Crystal & Symmetry & Case & experiment & Theory & Remark & Result \\
\hline
ScNi$_{5}$ & F$\bar{4}$3m & - & - & DFT-PBEsol & without LO-TO splitting & highest optical phonon frequency at Γ 413 cm-1 \\
MgSc$_{2}$SnO$_{6}$ & R3 & at 8 GPa & - & DFT-PBEsol & without LO-TO splitting & highest optical phonon frequency at Γ 668 cm-1 \\
YCrF$_{6}$ & R$\bar{3}$ & -1.5% biaxial strain in the (0001) plane & - & DFT-HSE06 & - & highest spin moment of any atom 2.578 Bohr magnetons; E(ε) − E(0) 0.826 meV atom⁻¹; mean biaxial stress (tension positive) -0.377 GPa \\
NbZn & P2$_{1}$/m & - & - & PET-MAD-S 1.6 (machine-learned potential) & - & atomic volume 16 Å3/atom \\
LaLuY$_{2}$O$_{6}$ & Pm & -1% uniaxial strain along [100] & - & DFT-PBEsol & without LO-TO splitting & highest optical phonon frequency at Γ 575 cm-1 \\
LaCeTiAlO$_{6}$ & R3 & - & - & HISS & - & magnetic moment per atom 0.2 μ_B/atom \\
KFeF$_{6}$ & R$\bar{3}$m & - & - & DFT-r2SCAN & without LO-TO splitting & highest optical phonon frequency at Γ 680 cm-1 \\
In$_{2}$Te$_{3}$ & I4$_{1}$md & - & In2Te3 (F-43m): smallest direct gap = 1.14 eV (298 K) & Hartree-Fock & - & computed direct gap E$_{g}$,dir 7.353 eV \\
CdHgZnSe$_{3}$ & Imm2 & - & - & DFT-r2SCAN & - & computed direct gap E$_{g}$,dir 0.530 eV \\
Ca2SbF & Pmmn & - & - & DFT-r2SCAN & - & formation enthalpy -2.3 eV/atom \\
LiCuSc$_{2}$Se$_{4}$ & I$\bar{4}$2m & +5.4% shear strain between [100] and [001] & - & DFT-PBEsol & - & E(ε) − E(0) 2.461 meV atom⁻¹; τ 0.607 GPa \\
In$_{2}$SbBi & P$\bar{4}$m2 & - & - & DFT-PBEsol & without LO-TO splitting & highest optical phonon frequency at Γ 165 cm-1 \\
KGdPo2 & P63/mmc & - & - & DFT-r2SCAN & without LO-TO splitting & highest optical phonon frequency at Γ 142 cm-1 \\
HgP$_{2}$ & Pna2$_{1}$ & -1.5% uniaxial strain along [001] & - & DD-PBE0+SOC & - & computed direct gap E$_{g}$,dir 1.748 eV \\
YNbO$_{4}$ & F$\bar{4}$3m & - & YNbO4 (M fergusonite (monoclinic), C2/c): highest zone-centre phonon = 832 cm⁻¹ (Raman-active modes only, Raman spectroscopy) & DFT-r2SCAN & without LO-TO splitting & highest optical phonon frequency at Γ 957 cm-1 \\
LaB$_{2}$C$_{2}$ & I4/mcm & on the lattice of YB2C2 & - & DFT-r2SCAN & - & computed E$_{gap}$ 0.0 eV \\
Ga4InAlP2As4 & C222 & - & - & HSEsol & - & atomic volume 22 Å3/atom \\
TiNiAs & P6$_{3}$/mmc & - & - & DFT-HSE06 & without LO-TO splitting & highest optical phonon frequency at Γ 298 cm-1 \\
WPdNi$_{4}$ & F$\bar{4}$3m & - & - & HISS & - & atomic volume 12 Å3/atom \\
MgZr$_{3}$Zn$_{2}$NiAl$_{2}$ & Amm2 & - & - & DFT-r2SCAN & doubtful & e-ph coupling constant 0.364; electron MFP at 300 K 4.480 nm \\
WRh & Pmma & -1.2% biaxial strain in the (010) plane & - & DFT-r2SCAN & - & atomic volume 14 Å3/atom \\
Ag$_{2}$CdSiSe$_{4}$ & I$\bar{4}$2m & -1% uniaxial strain along [001] & - & B3LYP+SOC & - & computed E$_{gap}$ 1.4 eV \\
Zn$_{6}$Te$_{5}$O & P31m & - & - & DFT-r2SCAN & - & theoretical density 5.805 g cm⁻³; average nearest-neighbour interatomic distance 2.359 angstrom; lattice constant a 7.157 angstrom; c 6.747 angstrom; average bond length from O to its 4 closest atoms 2.034 angstrom; average bond length from Te to its 4 closest atoms 2.655 angstrom \\
BaMgIn$_{2}$ & Fm$\bar{3}$m & on the lattice of CaMgIn2 & - & DFT-r2SCAN & - & computed E$_{gap}$ 0.0 eV \\
Mn$_{2}$Bi & P4/nmm & - & - & DFT-r2SCAN & not the ground state; doubtful & elastic stiffness c44 21.54 GPa; VRH Poisson's ratio 0.270; polycrystalline longitudinal sound velocity 3.183 km s⁻¹; shear sound speed (polycrystalline) 1.786 km s⁻¹; Debye temperature from elastic wave velocities 217.1 K \\
Ba2Au4ZnGaIn2 & C222 & - & - & DFT-PBEsol & - & lowest zone-center optical phonon frequency (negative if imaginary) 21.59 cm-1 \\
RbNa$_{2}$AgSO & Pmn2$_{1}$ & - & - & SevenNet-l3i5 (machine-learned potential) & - & compression modulus 24 GPa \\
CuInSe2 & P-4m2 & - & CuInSe2 (I-42d): volume = 24.29 Å³/atom (diffraction) & DFT-PBEsol & - & atomic volume 24 Å3/atom \\
TiNbSi$_{4}$ & P$\bar{1}$ & - & - & DFT-PBEsol & - & density of states within about 0.4 eV of the Fermi energy 0.422 states/eV per atom; Voigt–Reuss–Hill shear modulus 100.0 GPa; Young's modulus E in the Hill approximation 246.7 GPa; max. Γ phonon freq. (computed cell) 453.6 cm-1; mixing enthalpy with respect to Cmcm NbSi$_{2}$ and Cmcm TiSi$_{2}$ 4.174 meV atom⁻¹; VRH Poisson's ratio 0.233 \\
HfV3P2 & I4mm & - & - & MACE-MPA-0 (machine-learned potential) & - & Voigt–Reuss–Hill shear modulus 70.05 GPa; Young's modulus E in the Hill approximation 181.6 GPa; elastic stiffness c11 188.5 GPa; elastic stiffness c12 136.8 GPa; elastic stiffness c13 104.1 GPa; elastic stiffness c33 275.4 GPa \\
Li$_{2}$PbSe$_{2}$ & P$\bar{3}$m1 & - & - & PET-OMAD-S (machine-learned potential) & - & formation enthalpy -0.9 eV/atom \\
Na$_{4}$ZnAs$_{2}$ & R$\bar{3}$m & -2.4% biaxial strain in the (0001) plane, other dimensions held & - & DFT-HSE06 & - & computed direct gap E$_{g}$,dir 1.374 eV; E(ε) − E(0) 5.871 meV atom⁻¹; mean biaxial stress (tension positive) -1.520 GPa \\